Simulation summary

PBEsol run on AgPt2Zn2Ga2 intermetallic (R-3m, no. 166) finished: bulk modulus K = 140 GPa
PBEsol run on KAgF6 (R-3m), at 1.5 GPa (remark: without LO-TO splitting) finished: ω_max(Γ) = 624 cm-1
r²SCAN run on TaNbCo intermetallic (Fmmm, no. 69) finished: ΔE_f = -0.15 eV atom⁻¹
PET-OMAD-S (machine-learned potential) run on Sc7Ti intermetallic (P-6m2, no. 187) finished: polycrystalline shear wave velocity = 3.047 km s⁻¹, Debye temperature from elastic constants = 356.6 K
PBEsol+D3(BJ) run on CaClO6Tl (P312, no. 149) (remark: doubtful) finished: relative permittivity ε_r (electronic contribution, averaged over directions) = 4.471, mean long-wavelength refractive index = 2.115
BLYP run on Ca2LaS3 (P-3m1) finished: ΔE_f = -2.36 eV atom⁻¹
RPA@r2SCAN run on InPb (P4/mmm) finished: ΔE_f = 0.02 eV atom⁻¹; vs measured: InPb (alloy, Fm-3m): formation enthalpy = 2.594 kJ/mol, or 0.01344 eV/atom (315 K, liquid tin solution calorimetry)
r²SCAN run on HfTiSi2O8 (C222), -2.25% uniaxial strain along [010] finished: longest Hf bond length in the first coordination shell = 2.095 Å, avg. transverse strain ε_T = 0.728 %
HISS run on barium scandium selenide BaScSe2 (R-3m, no. 166) (remark: without LO-TO splitting) finished: ω_max(Γ) = 227 cm-1
r²SCAN run on ordered In0.5Ga0.5P0.75Sb0.25 (Cmm2, no. 35) finished: ΔE_f = -0.32 eV atom⁻¹
LDA run on AgBrI5Na2Y (P1, no. 1) (remark: doubtful: it includes the strain energy of another functional's geometry) finished: ΔE_f = -1.42 eV atom⁻¹
HSE06 run on ordered K1.5Li0.5O (Ibam, no. 72) finished: volume per atom = 19.9 Å^3/atom
PBEsol run on 3R-CuO2Y, +0.8% equibiaxial strain in (0001) (remark: without LO-TO splitting) finished: ω_max(Γ) = 672 cm-1
revTPSS run on TiMo2Sn (Ama2) (remark: doubtful: it includes the strain energy of another functional's geometry) finished: ΔE_f = -0.26 eV atom⁻¹
HSE06 run on GaGeKSe4 (I-4, no. 82) finished: arithmetic mean of the Voigt and Reuss shear moduli = 11.25 GPa, VRH-averaged elastic modulus E = 28.38 GPa, C11 = 41.67 GPa, C12 = 10.41 GPa, C13 = 13.41 GPa, C33 = 24.80 GPa
LDA run on Al2As5B2Ga (Imm2, no. 44) finished: volume per atom = 18.4 Å^3/atom
r²SCAN run on beryllium mercury cadmium sulfide BeHgCd2S4 (R3m, no. 160), in the unit cell of BeHgZn2S4 finished: average nearest-neighbour interatomic distance = 2.257 Å, average distance from the Cd site to its 4 nearest neighbors = 2.397 Å
HSE06 run on Na2PbS3SeTh (Pm, no. 6) finished: volume per atom = 25.9 Å^3/atom
Hartree-Fock run on La4Se3SPo2 (Cm) (remark: doubtful: it includes the strain energy of another functional's geometry) finished: formation energy referenced to the P-3m1 phases of La2S2Po and La2Se2Po = 6.459 meV/atom
HSE06 run on Rh5Pt intermetallic (P4/mmm, no. 123) finished: volume per atom = 13.8 Å^3/atom
r²SCAN run on rubidium calcium chloride RbCa2Cl5 (Immm, no. 71) (remark: without LO-TO splitting) finished: ω_max(Γ) = 256 cm-1
r²SCAN run on sodium rhodium selenide NaRhSe2 (R-3m, no. 166), in the unit cell of NaRhS2 finished: average nearest-neighbour interatomic distance = 2.534 Å, average distance from the Se site to its 3 nearest neighbors = 2.455 Å
PBEsol run on Zr2Ta2Au intermetallic (I4/mmm, no. 139) finished: in-plane ρ_0 × λ (⊥ c) = 9.085 10⁻¹⁶ Ω m², ρλ figure of merit for c-axis transport = 14.59 10⁻¹⁶ Ω m², polycrystalline Poisson's ratio ν (Hill average) = 0.357, v_L (polycrystal) = 4.118 km s⁻¹, polycrystalline shear wave velocity = 1.940 km s⁻¹, Debye temperature from elastic constants = 243.2 K
LDA run on BaBiMg2Sb (P3m1, no. 156) finished: bulk modulus K = 41 GPa